First-principles data

At the r²SCAN level, HfReSi (P-62m) shows an energy of formation of -0.86 eV/atom.
According to r²SCAN, the (010) surface of WP2 (Cmc21) (22.3 Å film) has a work function of 4.98 eV.
At the HSE06@PBE level, a (11-20) slab of trigonal LaLuO3 (lanthanum lutetium oxide) (P3m1, trigonal) (slab thickness = 3.8 Å) shows a theoretical smallest direct gap of 4.607 eV. In the lab, LaLuO3 (Pnma) shows an optical gap of 5.6 eV (at an unstated temperature, on a single crystal).
According to GGA-PBEsol, a (001) slab of orthorhombic CoB (cobalt monoboride) (Pnma, orthorhombic) (slab thickness = 7.8 Å) has a mean distance to the nearest neighbour of 1.908 Å, a distance between the film's outermost nuclei of 6.581 Å and a shortest distance between two atoms of 1.736 Å.
According to r²SCAN+SOC, trigonal Sn2TaS6 (P-3m1, trigonal) has a density of states within about 0.4 eV of the Fermi level of 0.203 states/eV per atom.
At the DFT-LDA level, orthorhombic HfGeO4 (hafnium germanate) (Cmmm, orthorhombic) shows a theoretical band gap of 1.63 eV.
According to PBE0, P substituting for S (site 2 of 2) in Mg5S4Se (I-4m2) (12.5% P) (remark: doubtful) has a net spin moment of the cell of 1 μB.
According to PET-OMat-S (machine-learned potential), cubic Ga3Li (Pm-3m, cubic) has a volume of 16.9 Å³/atom.
According to GGA-PBE, cubic ordered Zn0.5Cd0.5Mn2S4 (F-43m, cubic) has a volume of 17.6 Å³/atom.
According to r²SCAN, a cubic GaMg2Li(110) slab (Fm-3m, cubic) (slab thickness = 6.9 Å) (remark: doubtful) has a density of states within about 0.2 eV of the Fermi level of 0.308 states/eV per atom.
According to GGA-PBE, monoclinic ordered Mg0.6Zn0.4O (C2/m, monoclinic) (remark: doubtful) has a hole mass (harmonic mean over directions) of 1.532 m_e.
At the GGA-PBEsol level, Zn3Ti2Ge3 (C2/m) shows a density of states within about 0.4 eV of the Fermi level of 0.408 states/eV per atom.